DFT results

Within LDA, SnGe₃SSe₃ (Pm) (uniaxial strain ε = +2.4% along [010]) is found to have an energy relative to the unstrained cell of 2.489 meV/atom and a uniaxial stress, positive in tension of 1.580 GPa.
2H-CuGaO2 (P63/mmc) was studied in LDA, where its volume equals 10.7 Å³/atom. As measured, CuGaO2 (R-3m) has a volume of 11.32 Å³/atom (diffraction).
Within GGA-PBEsol, ordered In₀.₅Al₀.₅N (Pm) is found to have a density of 6.730 g/cm³, a mean distance to the nearest neighbour of 2.119 Å, a lattice constant a of 5.366 Å, a lattice constant b of 3.076 Å, a lattice constant c of 7.614 Å and a β of the conventional cell of 90.06 °.
TaHfSi₂ (R-3m) was studied in GGA-PBEsol, where its density equals 9.851 g/cm³, its mean distance to the nearest neighbour equals 2.579 Å, its lattice constant a equals 3.658 Å, its lattice constant c equals 18.14 Å and its mean distance from the Hf site to its 6 nearest neighbours equals 2.635 Å.
MoSb₂ (Pnnm) ((001) in-plane biaxial strain of -1.6%) was studied in GGA-PBEsol, where its volume equals 22.4 Å³/atom.
Within GGA-PBE, caesium lead chloride (CsPbCl₃) (Amm2) is found to have a computed smallest direct gap of 2.386 eV.
Within LDA, ordered Zr₀.₅Ti₀.₅Sn (Pmn2₁) ((010) in-plane biaxial strain of -1.5%) is found to have a computed band gap of 0.00 eV.
Within GW (G0W0@PBE), 2H-tungsten(IV) selenide (uniaxial strain ε = -3% along [0001]) is found to have a computed band gap of 1.05 eV. In experiments on unstrained WSe2 (2H, P63/mmc), the band gap is 1.2 eV (bulk, indirect).
Within LDA, Na₄IrO₄ (I4/m) (uniaxial strain ε = -3.6% along [110]) is found to have a volume of 12.3 Å³/atom.
Sr₂SbNbO₆ (Pmm2) was studied in rev-vdW-DF2, where its density of states within about 0.2 eV of the Fermi level equals 0.162 states/eV per atom.
AgLiMnS₂ (I-4m2) was studied in LDA (remark: not the ground state), where its computed band gap equals 0.00 eV.
Within GGA-PBE, BaSrZr₂O₆ (P4/mmm) is found to have a volume of 14.8 Å³/atom.